wurtzite BP, +2.25% (11-20) biaxial strain, out-of-plane dimension fixed
functional: GFN1-xTB (tight binding)
calculated smallest direct gap: 2.287 eV
experimental value: BP (F-43m): smallest direct gap = 4.25 eV (film, photo- and electroreflectance)